DFT results

DFT (PBEsol) gives L10 TiGa (+2.4% isotropic strain within the (001) plane) (remark: doubtful) an average in-plane normal stress (+ tensile, − compressive) of 3.929 GPa.

PET-OMat-S (machine-learned potential) gives HfNbTi2O8 (Cmm2) (P = 2.5 GPa) a volume of 11 Å³ per atom.

PET-OMat-S (machine-learned potential) predicts that Ti5Nb2NiSi8 (Pm) has a ΔH_f of -0.6 eV atom⁻¹.

DFT (PBE) gives TiN (Fm-3m) (at the lattice parameters of HfN) a bulk modulus K of 106 GPa. In the lab, unstrained TiN (rock-salt, Fm-3m) shows a bulk modulus of 318 GPa.

r2SCAN+rVV10 predicts that Ta2W4CN5 (P3m1) has a density of states within about 0.4 eV of the Fermi energy of 0.346 states/eV per atom.

DFT (PBEsol) gives LiGaS2 (P2_1) (uniaxial ε_[100] = +3.6%, ε_⊥ = 0) a theoretical minimum direct band gap of 2.190 eV. Experimentally, LiGaS2 (Pna21) has an optical gap of 4.02 eV (at 80 K, from a Tauc plot of absorption, on a single crystal).

rev-vdW-DF2 gives PbGeSSe (Pm) (-2.4% isotropic strain within the (001) plane) a volume of 24 Å³ per atom.

PBE+U gives NaBiTi2O6 (P4mm) (remark: doubtful) a harmonic mean of the directional hole effective masses of 1.553 mₑ.

bond-order (force field) gives zinc-blende GaAs (F-43m) (uniaxial strain ε = -0.8% along [110]) a strain energy of 0.492 meV atom⁻¹ and a uniaxial normal stress (compression negative) of -0.868 GPa.

PET-OMat-S (machine-learned potential) predicts that Nb3VSe6 (P6_322) (uniaxial strain ε = +1.5% along [1-100]) has a strain energy of 1.774 meV atom⁻¹ and a uniaxial normal stress (compression negative) of 1.867 GPa.

DFT (PBE) gives ScBiFe2O6 (R3) (treated as non-magnetic) a density of states within about 0.2 eV of the Fermi energy of 0.940 states/eV per atom.

GFN1-xTB (tight binding) predicts that Nb4Se3 (R-3m) has a bulk modulus K of 50 GPa.

PBE+D3(BJ) predicts that ZrReS3Te (P3m1) (+1.2% biaxial strain in the (0001) plane) has a volume of 21 Å³ per atom.

MEAM (force field) predicts that L11 CoPt (R-3m) has a ΔE relative to the CsCl-type structure of -275.2 meV atom⁻¹.

SevenNet-0 (machine-learned potential) predicts that B2 RhAl (Pm-3m) has a volume of 14 Å³ per atom.

PET-OMat-S+D3(BJ) (machine-learned potential) gives In3GaSe3S (P3m1) (-4.5% isotropic strain within the (0001) plane) a lowest optical-branch frequency at the BZ center (negative for an imaginary mode) of 19.06 1/cm.